Computed values

| crystal | symmetry | measured | functional | result |
|---|---|---|---|---|
| CaFe2O4-type magnesium aluminate | - | - | r²SCAN | average linear thermal expansion coefficient at 1300 K 11.8 ×10⁻⁶ K⁻¹ |
| half-Heusler MgCuBi | F-43m | - | r²SCAN | average linear thermal expansion coefficient at 1000 K 18.5 ×10⁻⁶ K⁻¹ |
| h-yttrium indium oxide | - | - | r²SCAN | average linear thermal expansion coefficient at 100 K 2.3 ×10⁻⁶ K⁻¹; average linear thermal expansion coefficient at 200 K 5.3 ×10⁻⁶ K⁻¹; average linear thermal expansion coefficient at room temperature 6.8 ×10⁻⁶ K⁻¹; average linear thermal expansion coefficient at 400 K 7.5 ×10⁻⁶ K⁻¹; average linear thermal expansion coefficient at 500 K 7.8 ×10⁻⁶ K⁻¹; average linear thermal expansion coefficient at 700 K 8.2 ×10⁻⁶ K⁻¹ |
| perovskite SrIrO<sub>3</sub> | Pnma | - | r²SCAN | average linear thermal expansion coefficient at 100 K 2.8 ×10⁻⁶ K⁻¹; average linear thermal expansion coefficient at 200 K 5.2 ×10⁻⁶ K⁻¹; average linear thermal expansion coefficient at room temperature 6.6 ×10⁻⁶ K⁻¹; average linear thermal expansion coefficient at 400 K 7.4 ×10⁻⁶ K⁻¹; average linear thermal expansion coefficient at 500 K 7.8 ×10⁻⁶ K⁻¹; average linear thermal expansion coefficient at 700 K 8.1 ×10⁻⁶ K⁻¹ |
| tetradymite-type Sb<sub>2</sub>Te<sub>2</sub>Se | R-3m | - | r2SCAN+rVV10 | average linear thermal expansion coefficient at 1000 K 15.7 ×10⁻⁶ K⁻¹ |
| TiTaC2 | P4/mmm | - | r²SCAN | average linear thermal expansion coefficient at 1000 K 7.4 ×10⁻⁶ K⁻¹; average linear thermal expansion coefficient at 1300 K 7.6 ×10⁻⁶ K⁻¹ |
| La<sub>2</sub>SnO<sub>2</sub>S<sub>3</sub> | Pnma | - | r²SCAN | average linear thermal expansion coefficient at 100 K 9.1 ×10⁻⁶ K⁻¹; average linear thermal expansion coefficient at 200 K 12.1 ×10⁻⁶ K⁻¹; average linear thermal expansion coefficient at room temperature 13.1 ×10⁻⁶ K⁻¹; average linear thermal expansion coefficient at 400 K 13.6 ×10⁻⁶ K⁻¹; average linear thermal expansion coefficient at 500 K 13.8 ×10⁻⁶ K⁻¹; average linear thermal expansion coefficient at 700 K 14.0 ×10⁻⁶ K⁻¹ |
| D03 Fe3Co | Fm-3m | - | r²SCAN | average linear thermal expansion coefficient at 100 K 5.0 ×10⁻⁶ K⁻¹; average linear thermal expansion coefficient at 200 K 9.0 ×10⁻⁶ K⁻¹; average linear thermal expansion coefficient at room temperature 10.3 ×10⁻⁶ K⁻¹; average linear thermal expansion coefficient at 400 K 10.9 ×10⁻⁶ K⁻¹; average linear thermal expansion coefficient at 500 K 11.2 ×10⁻⁶ K⁻¹; average linear thermal expansion coefficient at 700 K 11.5 ×10⁻⁶ K⁻¹ |
| BeSiAsP | Cc | - | r²SCAN | average linear thermal expansion coefficient at 100 K 0.9 ×10⁻⁶ K⁻¹; average linear thermal expansion coefficient at 200 K 3.4 ×10⁻⁶ K⁻¹; average linear thermal expansion coefficient at room temperature 5.0 ×10⁻⁶ K⁻¹; average linear thermal expansion coefficient at 400 K 5.9 ×10⁻⁶ K⁻¹; average linear thermal expansion coefficient at 500 K 6.3 ×10⁻⁶ K⁻¹; average linear thermal expansion coefficient at 700 K 6.8 ×10⁻⁶ K⁻¹ |
| Nb3B4 | Immm | - | r²SCAN | average linear thermal expansion coefficient at 1000 K 7.3 ×10⁻⁶ K⁻¹; average linear thermal expansion coefficient at 1300 K 7.5 ×10⁻⁶ K⁻¹ |
| LaRu<sub>2</sub>Al<sub>2</sub>B | P4/mmm | - | r²SCAN | average linear thermal expansion coefficient at 100 K 3.9 ×10⁻⁶ K⁻¹; average linear thermal expansion coefficient at 200 K 6.3 ×10⁻⁶ K⁻¹; average linear thermal expansion coefficient at room temperature 7.3 ×10⁻⁶ K⁻¹; average linear thermal expansion coefficient at 400 K 7.7 ×10⁻⁶ K⁻¹; average linear thermal expansion coefficient at 500 K 8.0 ×10⁻⁶ K⁻¹; average linear thermal expansion coefficient at 700 K 8.2 ×10⁻⁶ K⁻¹ |
| Sc<sub>5</sub>Sn<sub>3</sub> | P6<sub>3</sub>/mcm | - | r²SCAN | average linear thermal expansion coefficient at 1000 K 12.3 ×10⁻⁶ K⁻¹; average linear thermal expansion coefficient at 1300 K 12.5 ×10⁻⁶ K⁻¹ |
| Hf3AlN | Cmcm | - | r²SCAN | average linear thermal expansion coefficient at 1000 K 7.8 ×10⁻⁶ K⁻¹; average linear thermal expansion coefficient at 1300 K 7.9 ×10⁻⁶ K⁻¹ |
| In2TiO5 | Pnma | - | r²SCAN | average linear thermal expansion coefficient at 100 K 2.2 ×10⁻⁶ K⁻¹; average linear thermal expansion coefficient at 200 K 5.0 ×10⁻⁶ K⁻¹; average linear thermal expansion coefficient at room temperature 6.5 ×10⁻⁶ K⁻¹; average linear thermal expansion coefficient at 400 K 7.2 ×10⁻⁶ K⁻¹; average linear thermal expansion coefficient at 500 K 7.6 ×10⁻⁶ K⁻¹; average linear thermal expansion coefficient at 700 K 8.0 ×10⁻⁶ K⁻¹ |
| La<sub>3</sub>Pt<sub>4</sub>Zn<sub>4</sub> | Immm | - | r²SCAN | average linear thermal expansion coefficient at 100 K 10.7 ×10⁻⁶ K⁻¹; average linear thermal expansion coefficient at 200 K 12.6 ×10⁻⁶ K⁻¹; average linear thermal expansion coefficient at room temperature 13.0 ×10⁻⁶ K⁻¹; average linear thermal expansion coefficient at 400 K 13.2 ×10⁻⁶ K⁻¹; average linear thermal expansion coefficient at 500 K 13.3 ×10⁻⁶ K⁻¹; average linear thermal expansion coefficient at 700 K 13.3 ×10⁻⁶ K⁻¹ |
| Al6Ge5 | R-3c | - | r²SCAN | average linear thermal expansion coefficient at 100 K 3.8 ×10⁻⁶ K⁻¹; average linear thermal expansion coefficient at 200 K 7.4 ×10⁻⁶ K⁻¹; average linear thermal expansion coefficient at room temperature 8.6 ×10⁻⁶ K⁻¹; average linear thermal expansion coefficient at 400 K 9.1 ×10⁻⁶ K⁻¹; average linear thermal expansion coefficient at 500 K 9.3 ×10⁻⁶ K⁻¹; average linear thermal expansion coefficient at 700 K 9.5 ×10⁻⁶ K⁻¹ |
| Mg2TiO4 | P4122 | - | r²SCAN | average linear thermal expansion coefficient at 1000 K 10.2 ×10⁻⁶ K⁻¹; average linear thermal expansion coefficient at 1300 K 10.3 ×10⁻⁶ K⁻¹ |
| Zr5Te4 | I4/m | - | r²SCAN | average linear thermal expansion coefficient at 100 K 8.2 ×10⁻⁶ K⁻¹; average linear thermal expansion coefficient at 200 K 10.3 ×10⁻⁶ K⁻¹; average linear thermal expansion coefficient at room temperature 10.9 ×10⁻⁶ K⁻¹; average linear thermal expansion coefficient at 400 K 11.1 ×10⁻⁶ K⁻¹; average linear thermal expansion coefficient at 500 K 11.3 ×10⁻⁶ K⁻¹; average linear thermal expansion coefficient at 700 K 11.4 ×10⁻⁶ K⁻¹ |
| MoGe2 | Pnma | - | r²SCAN | average linear thermal expansion coefficient at 1000 K 8.5 ×10⁻⁶ K⁻¹; average linear thermal expansion coefficient at 1300 K 8.5 ×10⁻⁶ K⁻¹ |
| Zn<sub>4</sub>Se<sub>3</sub>S | R3m | - | r²SCAN | average linear thermal expansion coefficient at 100 K 3.6 ×10⁻⁶ K⁻¹; average linear thermal expansion coefficient at 200 K 6.8 ×10⁻⁶ K⁻¹; average linear thermal expansion coefficient at room temperature 7.8 ×10⁻⁶ K⁻¹; average linear thermal expansion coefficient at 400 K 8.1 ×10⁻⁶ K⁻¹; average linear thermal expansion coefficient at 500 K 8.3 ×10⁻⁶ K⁻¹; average linear thermal expansion coefficient at 700 K 8.4 ×10⁻⁶ K⁻¹ |
| L12 MnNi3 | Pm-3m | - | r²SCAN | average linear thermal expansion coefficient at 1000 K 12.4 ×10⁻⁶ K⁻¹; average linear thermal expansion coefficient at 1300 K 12.5 ×10⁻⁶ K⁻¹ |
| cubic boron arsenide | - | linear thermal expansion coefficient 3.6 10⁻⁶/K (zinc blende, 300 K, single-crystal XRD plus neutron powder diffraction) | r²SCAN | average linear thermal expansion coefficient at 100 K 1.0 ×10⁻⁶ K⁻¹; average linear thermal expansion coefficient at 200 K 2.8 ×10⁻⁶ K⁻¹; average linear thermal expansion coefficient at room temperature 4.3 ×10⁻⁶ K⁻¹; average linear thermal expansion coefficient at 400 K 5.2 ×10⁻⁶ K⁻¹; average linear thermal expansion coefficient at 500 K 5.7 ×10⁻⁶ K⁻¹; average linear thermal expansion coefficient at 700 K 6.3 ×10⁻⁶ K⁻¹ |
| CaBe<sub>2</sub>N<sub>2</sub> | I4/mcm | - | r²SCAN | average linear thermal expansion coefficient at 100 K 5.3 ×10⁻⁶ K⁻¹; average linear thermal expansion coefficient at 200 K 9.0 ×10⁻⁶ K⁻¹; average linear thermal expansion coefficient at room temperature 10.6 ×10⁻⁶ K⁻¹; average linear thermal expansion coefficient at 400 K 11.6 ×10⁻⁶ K⁻¹; average linear thermal expansion coefficient at 500 K 12.3 ×10⁻⁶ K⁻¹; average linear thermal expansion coefficient at 700 K 13.0 ×10⁻⁶ K⁻¹ |
| hexagonal diamond silicon | P6<sub>3</sub>/mmc | - | r²SCAN | average linear thermal expansion coefficient at 1000 K 4.2 ×10⁻⁶ K⁻¹; average linear thermal expansion coefficient at 1300 K 4.2 ×10⁻⁶ K⁻¹ |
| Ga<sub>7</sub>AlAs<sub>8</sub> | F-43m | - | r²SCAN | average linear thermal expansion coefficient at 1000 K 7.0 ×10⁻⁶ K⁻¹; average linear thermal expansion coefficient at 1300 K 7.0 ×10⁻⁶ K⁻¹ |
| trivanadium tetrasulfide (V<sub>3</sub>S<sub>4</sub>) | C2/m | - | r²SCAN | average linear thermal expansion coefficient at 100 K 4.6 ×10⁻⁶ K⁻¹; average linear thermal expansion coefficient at 200 K 9.0 ×10⁻⁶ K⁻¹; average linear thermal expansion coefficient at room temperature 10.6 ×10⁻⁶ K⁻¹; average linear thermal expansion coefficient at 400 K 11.2 ×10⁻⁶ K⁻¹; average linear thermal expansion coefficient at 500 K 11.6 ×10⁻⁶ K⁻¹; average linear thermal expansion coefficient at 700 K 11.9 ×10⁻⁶ K⁻¹ |
| YNi<sub>4</sub>As<sub>2</sub> | P4<sub>2</sub>/mnm | - | r²SCAN | average linear thermal expansion coefficient at 1000 K 13.7 ×10⁻⁶ K⁻¹; average linear thermal expansion coefficient at 1300 K 14.0 ×10⁻⁶ K⁻¹ |
| B20 iron monosilicide | - | linear thermal expansion coefficient 15.7 10⁻⁶/K (polycrystal, 273 K, dilatometry) | r²SCAN | average linear thermal expansion coefficient at 100 K 3.1 ×10⁻⁶ K⁻¹; average linear thermal expansion coefficient at 200 K 6.9 ×10⁻⁶ K⁻¹; average linear thermal expansion coefficient at room temperature 8.4 ×10⁻⁶ K⁻¹; average linear thermal expansion coefficient at 400 K 9.0 ×10⁻⁶ K⁻¹; average linear thermal expansion coefficient at 500 K 9.2 ×10⁻⁶ K⁻¹; average linear thermal expansion coefficient at 700 K 9.4 ×10⁻⁶ K⁻¹ |
| TiGeSi | C2/c | - | r²SCAN | average linear thermal expansion coefficient at 1000 K 12.4 ×10⁻⁶ K⁻¹; average linear thermal expansion coefficient at 1300 K 12.5 ×10⁻⁶ K⁻¹ |
| AlSb | F-43m | - | r2SCAN+rVV10 | average linear thermal expansion coefficient at 1000 K 5.1 ×10⁻⁶ K⁻¹; average linear thermal expansion coefficient at 1300 K 5.2 ×10⁻⁶ K⁻¹ |
| palladium (Pd) | - | linear thermal expansion coefficient 11.76 10⁻⁶/K (fcc, 293 K) | r²SCAN | average linear thermal expansion coefficient at 100 K 8.8 ×10⁻⁶ K⁻¹; average linear thermal expansion coefficient at 200 K 11.4 ×10⁻⁶ K⁻¹; average linear thermal expansion coefficient at room temperature 12.0 ×10⁻⁶ K⁻¹; average linear thermal expansion coefficient at 400 K 12.2 ×10⁻⁶ K⁻¹; average linear thermal expansion coefficient at 500 K 12.3 ×10⁻⁶ K⁻¹; average linear thermal expansion coefficient at 700 K 12.4 ×10⁻⁶ K⁻¹ |
| Ni<sub>2</sub>Mo<sub>3</sub>O<sub>8</sub> | P6<sub>3</sub>mc | - | r2SCAN+U | average linear thermal expansion coefficient at 1000 K 6.8 ×10⁻⁶ K⁻¹; average linear thermal expansion coefficient at 1300 K 6.9 ×10⁻⁶ K⁻¹ |